tetragonal CdHg₄Se₅ (space group I4̄)
functional: DFT-r2SCAN
lattice constant a: 9.775 Å
lattice constant c: 6.182 Å
density: 7.364 g/cm³
mean distance to the nearest neighbour: 2.670 Å
shortest distance from Se to its first shell of neighbours: 2.661 Å
longest distance from Se to its first shell of neighbours: 2.682 Å

high-temperature BaSiO₃
functional: DFT-r2SCAN
lattice constant a: 4.587 Å
lattice constant b: 5.617 Å
lattice constant c: 12.48 Å
density: 4.410 g/cm³
mean distance to the nearest neighbour: 1.820 Å
shortest distance from Si to its first shell of neighbours: 1.602 Å
expt.: a = 4.585, b = 5.619, c = 12.45 Å (powder XRD, on the paper's own axes), density = 4.4 g/cm³

tetragonal UCoGa₅ (space group P4/mmm), +3% strain applied along the [001] axis
functional: DFT-r2SCAN
lattice constant a: 4.170 Å
lattice constant c: 6.827 Å
density: 9.033 g/cm³
mean distance to the nearest neighbour: 2.598 Å
shortest distance from Co to its first shell of neighbours: 2.458 Å
longest distance from Co to its first shell of neighbours: 2.458 Å
expt.: unstrained UCoGa5 (HoCoGa5 type, P4/mmm): a = 4.236, c = 6.728 Å (diffraction); unstrained UCoGa5 (HoGa5Co type, P4/mmm): density = 8.88 g/cm³ (single crystal, X-ray density, X-ray diffraction)

Mn3Co4Ge (space group Fmmm)
functional: DFT-r2SCAN
lattice constant a: 5.681 Å
lattice constant b: 5.683 Å
lattice constant c: 11.40 Å
density: 8.543 g/cm³
mean distance to the nearest neighbour: 2.456 Å

InN
functional: DFT-r2SCAN
lattice constant a: 3.551 Å
lattice constant c: 5.728 Å
density: 6.839 g/cm³
mean distance to the nearest neighbour: 2.164 Å
shortest distance from In to its first shell of neighbours: 2.164 Å
longest distance from In to its first shell of neighbours: 2.173 Å
expt.: a = 3.533, c = 5.692 Å, density = 6.88 g/cm³

hexagonal Ti₂Sn (space group P6₃/mmc)
functional: DFT-r2SCAN
lattice constant a: 4.730 Å
lattice constant c: 5.621 Å
density: 6.540 g/cm³
mean distance to the nearest neighbour: 2.757 Å
shortest distance from Sn to its first shell of neighbours: 2.731 Å
longest distance from Sn to its first shell of neighbours: 3.071 Å
expt.: a = 4.65 Å (hP6)

rhombohedral InGa₄N₂As₃ (space group R3m)
functional: DFT-PBEsol
lattice constant a: 3.725 Å
lattice constant c: 46.99 Å
density: 5.702 g/cm³
mean distance to the nearest neighbour: 2.214 Å
shortest distance from Ga to its first shell of neighbours: 1.930 Å
longest distance from Ga to its first shell of neighbours: 2.465 Å

tetragonal Ca₂TiO₄ (space group I4/mmm)
functional: DFT-HSE06
lattice constant a: 3.816 Å
lattice constant c: 11.90 Å
density: 3.682 g/cm³
mean distance to the nearest neighbour: 2.019 Å

AlB2N2P (space group P3m1)
functional: DFT-HSE06
lattice constant a: 2.963 Å
lattice constant c: 14.79 Å
density: 3.176 g/cm³
mean distance to the nearest neighbour: 1.703 Å
shortest distance from B to its first shell of neighbours: 1.519 Å
longest distance from B to its first shell of neighbours: 1.964 Å

Ni3Sn-type Mn₃Sn
functional: DFT-r2SCAN
lattice constant a: 5.757 Å
lattice constant c: 4.599 Å
density: 7.134 g/cm³
mean distance to the nearest neighbour: 2.827 Å
expt.: a = 5.676, c = 4.531 Å (Powder XRD of crushed crystals)

monoclinic Nb₃MoAs₆ (space group Cm), at a pressure of 3 GPa
functional: DFT-r2SCAN
lattice constant a: 13.52 Å
lattice constant b: 3.312 Å
lattice constant c: 9.836 Å
density: 7.492 g/cm³
mean distance to the nearest neighbour: 2.541 Å
shortest distance from Nb to its first shell of neighbours: 2.547 Å

tetragonal LaTaO₄ (space group I4₁/a)
functional: DFT-r2SCAN
lattice constant a: 5.410 Å
lattice constant c: 11.59 Å
density: 7.516 g/cm³
mean distance to the nearest neighbour: 1.981 Å
shortest distance from La to its first shell of neighbours: 2.505 Å
longest distance from La to its first shell of neighbours: 2.508 Å

orthorhombic Mg₃TeSe₂ (space group Immm)
functional: DFT-HSE06
lattice constant a: 3.964 Å
lattice constant b: 5.637 Å
lattice constant c: 11.93 Å
density: 4.466 g/cm³
mean distance to the nearest neighbour: 2.732 Å
shortest distance from Se to its first shell of neighbours: 2.693 Å

Nb2GeSe2 (space group R-3m), -3.6% uniaxial strain along [1-100]
functional: r2SCAN+D3(BJ)
lattice constant a: 3.539 Å
lattice constant c: 27.39 Å
density: 6.822 g/cm³
mean distance to the nearest neighbour: 2.569 Å
shortest distance from Se to its first shell of neighbours: 2.621 Å
longest distance from Se to its first shell of neighbours: 2.635 Å

orthorhombic Y₄GeBiSe₂ (space group Imma), at a pressure of 0.5 GPa
functional: DFT-r2SCAN
lattice constant a: 8.389 Å
lattice constant b: 8.420 Å
lattice constant c: 11.89 Å
density: 6.286 g/cm³
mean distance to the nearest neighbour: 2.930 Å
shortest distance from Se to its first shell of neighbours: 2.920 Å

monoclinic HfTi₂Zn₂Al₂ (space group P2/m)
functional: DFT-r2SCAN
lattice constant a: 4.160 Å
lattice constant b: 2.897 Å
lattice constant c: 9.664 Å
density: 6.702 g/cm³
mean distance to the nearest neighbour: 2.637 Å

ilmenite-type ZnSnO3 (space group R-3)
functional: DFT-r2SCAN
lattice constant a: 5.310 Å
lattice constant c: 14.08 Å
density: 6.727 g/cm³
mean distance to the nearest neighbour: 2.035 Å
shortest distance from O to its first shell of neighbours: 2.032 Å
longest distance from O to its first shell of neighbours: 2.294 Å
expt.: a = 5.284, c = 14.091 Å (powder, X-ray diffraction)

tetragonal Pt₃Pd₄Cu (space group I4/mmm), at a pressure of 15 GPa
functional: DFT-PBEsol
lattice constant a: 3.785 Å
lattice constant c: 15.14 Å
density: 16.45 g/cm³
mean distance to the nearest neighbour: 2.645 Å
mean distance from the Pd site to its 12 nearest neighbours: 2.677 Å

monoclinic Fe₂Al₉ (space group P2₁/c)
functional: DFT-r2SCAN
lattice constant a: 6.093 Å
lattice constant b: 6.306 Å
lattice constant c: 8.590 Å
density: 3.583 g/cm³
mean distance to the nearest neighbour: 2.410 Å
β of the conventional cell: 95.24 °

trigonal Ta₂Sn₃S₂Se₈ (space group P3m1)
functional: r2SCAN+rVV10
lattice constant a: 3.673 Å
lattice constant c: 30.99 Å
density: 6.485 g/cm³
mean distance to the nearest neighbour: 2.630 Å

monoclinic Hf₄ZrTi₃O₄ (space group Cm), (010) biaxial strain, ε = -1.6%
functional: DFT-r2SCAN
lattice constant a: 9.936 Å
lattice constant b: 6.323 Å
lattice constant c: 7.257 Å
density: 10.08 g/cm³
mean distance to the nearest neighbour: 2.185 Å
shortest distance from O to its first shell of neighbours: 2.121 Å

Mg2Y2Rh4SnSi3 (space group P1)
functional: DFT-r2SCAN
lattice constant a: 4.234 Å
lattice constant b: 7.381 Å
lattice constant c: 7.965 Å
density: 6.614 g/cm³
mean distance to the nearest neighbour: 2.565 Å

ZnCd2Sn3O6 (space group P4mm), at 6 GPa
functional: rev-vdW-DF2
lattice constant a: 3.958 Å
lattice constant c: 11.33 Å
density: 6.944 g/cm³
mean distance to the nearest neighbour: 2.170 Å
shortest distance from Sn to its first shell of neighbours: 2.206 Å
longest distance from Sn to its first shell of neighbours: 2.332 Å

hexagonal PuCl₃ (space group P6₃/m)
functional: DFT-PBEsol
lattice constant a: 7.276 Å
lattice constant c: 4.141 Å
density: 6.130 g/cm³
mean distance to the nearest neighbour: 2.829 Å
expt.: a = 7.395, c = 4.246 Å (Y(OH)3 type), density = 5.7 g/cm³ (298 K, X-ray)

orthorhombic MoRu₃Ni₂ (space group Amm2), +1% strain applied along the [100] axis
functional: DFT-r2SCAN
lattice constant a: 4.285 Å
lattice constant b: 2.671 Å
lattice constant c: 13.64 Å
density: 10.99 g/cm³
mean distance to the nearest neighbour: 2.588 Å
shortest distance from Mo to its first shell of neighbours: 2.560 Å

hexagonal W₃NbSe₈ (space group P6̄m2)
functional: r2SCAN+D3(BJ)
lattice constant a: 3.337 Å
lattice constant c: 25.98 Å
density: 8.457 g/cm³
mean distance to the nearest neighbour: 2.546 Å

triclinic C₄Cl₄S₃ (space group P1̄)
functional: r2SCAN+D3(BJ)
lattice constant a: 7.523 Å
lattice constant b: 7.872 Å
lattice constant c: 8.579 Å
density: 2.083 g/cm³
mean distance to the nearest neighbour: 1.656 Å
shortest distance from Cl to its first shell of neighbours: 1.690 Å

triclinic C₃₄H₄₄ (space group P1̄)
functional: HSE06+D3
lattice constant a: 5.346 Å
lattice constant b: 8.503 Å
lattice constant c: 14.92 Å
density: 1.167 g/cm³
mean distance to the nearest neighbour: 1.128 Å
shortest distance from C to its first shell of neighbours: 1.080 Å
expt.: a = 5.392, b = 8.66, c = 15.19 Å (single crystal, 223.2 K, single-crystal X-ray diffraction, on the paper's own axes)

trigonal HfSn₂SSe₅ (space group P3m1), -0.75% strain applied along the [11̄00] axis
functional: HSE06+D3
lattice constant a: 3.746 Å
lattice constant c: 18.99 Å
density: 6.037 g/cm³
mean distance to the nearest neighbour: 2.647 Å
shortest distance from Se to its first shell of neighbours: 2.671 Å
longest distance from Se to its first shell of neighbours: 2.687 Å

Hf2N2Se (space group P63/mmc), -1.6% biaxial strain in the (0001) plane
functional: DFT-r2SCAN
lattice constant a: 3.549 Å
lattice constant c: 13.30 Å
density: 10.62 g/cm³
mean distance to the nearest neighbour: 2.251 Å
shortest distance from Hf to its first shell of neighbours: 2.096 Å
longest distance from Hf to its first shell of neighbours: 2.182 Å

rhombohedral Mg₃ZnV₂O₈ (space group R3̄m), -1.2% strain applied along the [0001] axis
functional: DFT-r2SCAN
lattice constant a: 5.939 Å
lattice constant c: 14.18 Å
density: 4.236 g/cm³
mean distance to the nearest neighbour: 1.887 Å
shortest distance from Zn to its first shell of neighbours: 2.090 Å
longest distance from Zn to its first shell of neighbours: 2.090 Å

Bi2RuFeO6 (space group R-3m)
functional: DFT-r2SCAN
lattice constant a: 5.583 Å
lattice constant c: 14.33 Å
density: 8.640 g/cm³
mean distance to the nearest neighbour: 2.067 Å